Calculated properties

crystal & space group & theory & result & experiment \\
\hline
SbB3N4 & Pmm2 & DFT (r2SCAN) & density of states within about 0.2 eV of the Fermi level 0.202 states/eV per atom & - \\
Pb2HfNbO6 & P4/mmm & DFT (PBEsol) & lattice constant a 5.761 Å; lattice constant c 4.075 Å; density 9.599 g/cm³; mean distance to the nearest neighbour 2.189 Å & - \\
Al3NAs2 & Imm2 & PET-OMat-S (machine-learned potential) & formation energy -0.6 eV/atom & - \\
CdGeO3 & R-3c & DFT (r2SCAN) & volume 10 Å³/atom & CdGeO3 (C2/c): volume = 12.98 Å³/atom (diffraction) \\